Simulation summary

RhAuBi4 (space group P4/mmm, tetragonal)
functional: r²SCAN+rVV10
G-modulus: 23 GPa
Young's modulus: 64 GPa

Ti3SiO (space group Cmcm)
functional: r2SCAN
G-modulus: 101 GPa
Young's modulus: 256 GPa

La2IrAu (space group P21/m, monoclinic)
functional: r2SCAN
G-modulus: 19 GPa
Young's modulus: 53 GPa

CaAgAs2 (space group Pnma, orthorhombic)
functional: r2SCAN
G-modulus: 21 GPa
Young's modulus: 56 GPa

Ho4GeSi3 (space group Pmm2, orthorhombic)
functional: r2SCAN
G-modulus: 69 GPa
Young's modulus: 167 GPa

Tb2MgNi2 (space group P4/mbm)
functional: r²SCAN+rVV10
G-modulus: 29 GPa
Young's modulus: 76 GPa

CaAl5 (space group P6/mmm, hexagonal)
functional: r2SCAN
G-modulus: 32 GPa
Young's modulus: 83 GPa

CuSnIrS4 (space group P4122, tetragonal)
functional: r²SCAN+rVV10
G-modulus: 50 GPa
Young's modulus: 129 GPa

Li2SrSiTe4 (space group I-42m, tetragonal)
functional: r2SCAN
G-modulus: 15 GPa
Young's modulus: 38 GPa

Ag2InAlO4 (space group P-3m1, trigonal)
functional: r2SCAN
G-modulus: 39 GPa
Young's modulus: 107 GPa

Zr5Sn3Si (space group P63/mcm, hexagonal)
functional: r²SCAN+rVV10
G-modulus: 82 GPa
Young's modulus: 201 GPa

NdRhCu (space group Pnma)
functional: r2SCAN
G-modulus: 30 GPa
Young's modulus: 82 GPa

A15 W
functional: r2SCAN
G-modulus: 145 GPa
Young's modulus: 377 GPa
measured: W (Im-3m): Young's modulus 411 GPa (isotropic); W (bcc, Im-3m): shear modulus 161 GPa

CdZn3S4 (space group P-43m)
functional: r2SCAN
G-modulus: 29 GPa
Young's modulus: 77 GPa

wurtzite HgSe
functional: r2SCAN
G-modulus: 13 GPa
Young's modulus: 37 GPa
measured: HgSe (F-43m): shear modulus 14.8 GPa (isotropic average of measured elastic constants)

FeCo4Ni7 (space group P-1, triclinic)
functional: r2SCAN
G-modulus: 104 GPa
Young's modulus: 268 GPa

InSb-IV (space group Cmcm, orthorhombic)
functional: r²SCAN+rVV10
G-modulus: 20 GPa
Young's modulus: 52 GPa
measured: InSb (F-43m): shear modulus 22.1 GPa (isotropic average of measured elastic constants); InSb (zincblende, F-43m): Young's modulus 61.9 GPa (isotropic polycrystal average)

MoAl12 (space group Im-3, cubic)
functional: r2SCAN
G-modulus: 65 GPa
Young's modulus: 158 GPa

HgCdPCl (space group Pmma)
functional: r²SCAN+rVV10
G-modulus: 11 GPa
Young's modulus: 29 GPa

Mn4H7 (space group P21/m, monoclinic)
functional: r²SCAN+rVV10
G-modulus: 44 GPa
Young's modulus: 110 GPa

TlPr4Te3 (space group I4/mmm, tetragonal)
functional: r²SCAN+rVV10
G-modulus: 32 GPa
Young's modulus: 81 GPa

PbFeO(BO3) (space group Pnma, orthorhombic)
functional: r²SCAN+U
G-modulus: 37 GPa
Young's modulus: 95 GPa

CaIn2O4 (space group Fd-3m, cubic)
functional: r2SCAN
G-modulus: 41 GPa
Young's modulus: 112 GPa

LaMg2Bi2 (space group P-3m1, trigonal)
functional: r2SCAN
G-modulus: 21 GPa
Young's modulus: 54 GPa

Ba2LaAg5Se6 (space group C2/m, monoclinic)
functional: r2SCAN
G-modulus: 20 GPa
Young's modulus: 52 GPa

SrSCl (space group Cmce, orthorhombic)
functional: r²SCAN+rVV10
G-modulus: 20 GPa
Young's modulus: 52 GPa

NiAlO3 (space group P-1, triclinic)
functional: r2SCAN
G-modulus: 125 GPa
Young's modulus: 317 GPa

SrTi(BO3)2 (space group R-3)
functional: r2SCAN
G-modulus: 54 GPa
Young's modulus: 141 GPa

Na4Fe(P3O9)2·2H2O (space group P-1)
functional: r²SCAN+U
G-modulus: 13 GPa
Young's modulus: 34 GPa

CdSb2O6 (space group P-31m, trigonal)
functional: r²SCAN+rVV10
G-modulus: 57 GPa
Young's modulus: 149 GPa

PbCu2CdTe3Se (space group Cm)
functional: r²SCAN+rVV10
G-modulus: 16 GPa
Young's modulus: 44 GPa

TbCuS2 (space group P21/c, monoclinic)
functional: r2SCAN
G-modulus: 46 GPa
Young's modulus: 117 GPa